DFT results

Within r2SCAN+rVV10, monoclinic PbSeO<sub>4</sub> (P2<sub>1</sub>/c) is found to have a formation energy from the elements of -1.09 eV per atom. When it is measured, the formation enthalpy is -1.07 eV/atom (single crystal, 298 K).
Within r2SCAN+rVV10, monoclinic K<sub>2</sub>NbOBr<sub>5</sub> (P2) (spin-unpolarized) is found to have a formation energy from the elements of -1.71 eV per atom.
Within r2SCAN+rVV10, CsRbO (R3m) is found to have a formation energy from the elements of -1.13 eV per atom.
monoclinic RhSi<sub>2</sub>P<sub>2</sub> (P2<sub>1</sub>/c) was studied in r2SCAN, where its formation energy from the elements equals -0.37 eV per atom.
rhombohedral Cs<sub>2</sub>SnSiH<sub>6</sub> (R3m) was studied in r2SCAN+rVV10, where its formation energy from the elements equals -0.17 eV per atom.
monoclinic CdCl (P2<sub>1</sub>/m) was studied in r2SCAN+rVV10, where its formation energy from the elements equals -0.99 eV per atom.
Within HSE06, trigonal Rb<sub>2</sub>BaO<sub>2</sub> (P-3m1) is found to have a formation energy from the elements of -1.51 eV per atom.
BaPb(CO3)2 (Pmm2) was studied in r2SCAN, where its formation energy from the elements equals -1.91 eV per atom.
Within r2SCAN, cubic LiPd<sub>2</sub>Pb (Fm-3m) is found to have a formation energy from the elements of -0.43 eV per atom.
Within r2SCAN, orthorhombic AgBiSnS<sub>3</sub> (Cmc2<sub>1</sub>) is found to have a formation energy from the elements of -0.32 eV per atom.
Within r2SCAN+rVV10, beta-Mg3As2 (P-3m1) is found to have a formation energy from the elements of -0.76 eV per atom. As measured, Mg3As2 (cubic, Ia-3) has a formation enthalpy of -421 kJ/mol.
Within rev-vdW-DF2, monoclinic Sb<sub>4</sub>Te<sub>3</sub>Se<sub>3</sub> (Cm) is found to have a formation energy from the elements of -0.16 eV per atom.
Within optB86b-vdW, tetragonal HgF (I4/mmm) is found to have a formation energy from the elements of -1.25 eV per atom. In the lab, it shows a formation enthalpy of -485.34 kJ/mol for Hg2F2 (298 K).
Li7RuRh (P3m1) was studied in r2SCAN, where its formation energy from the elements equals 0.18 eV per atom.
monoclinic Th<sub>3</sub>Hf(CN<sub>2</sub>)<sub>2</sub>N<sub>4</sub> (C2) was studied in r2SCAN, where its formation energy from the elements equals -1.35 eV per atom.
Within r2SCAN, thenardite-type Cd<sub>2</sub>SiO<sub>4</sub> is found to have a formation energy from the elements of -2.07 eV per atom.
YScCl6 (R3) was studied in r2SCAN+rVV10, where its formation energy from the elements equals -2.59 eV per atom.
Cd3(SeO3)2(SeO4) (P21) was studied in r2SCAN, where its formation energy from the elements equals -1.07 eV per atom.
Within r2SCAN, tetragonal Li<sub>2</sub>Be<sub>2</sub>SbAs (P-4m2) is found to have a formation energy from the elements of -0.40 eV per atom.
Within BEEF-vdW, half-Heusler LuAuSn is found to have a formation energy from the elements of -0.69 eV per atom.
Within r2SCAN+rVV10, CdI2-type ZrTe<sub>2</sub> is found to have a formation energy from the elements of -1.06 eV per atom. When ZrTe2 (P-3m1) is measured, the formation enthalpy is -294.1 kJ/mol (powder, 298.15 K, fluorine combustion calorimetry).
beta-ZrNiH (Cmcm) was studied in r2SCAN, where its formation energy from the elements equals -0.46 eV per atom.
LiIn3Bi (R3m) was studied in r2SCAN+rVV10, where its formation energy from the elements equals -0.11 eV per atom.
Within r2SCAN, orthorhombic BaB<sub>2</sub>C<sub>4</sub> (Ama2) is found to have a formation energy from the elements of -0.30 eV per atom.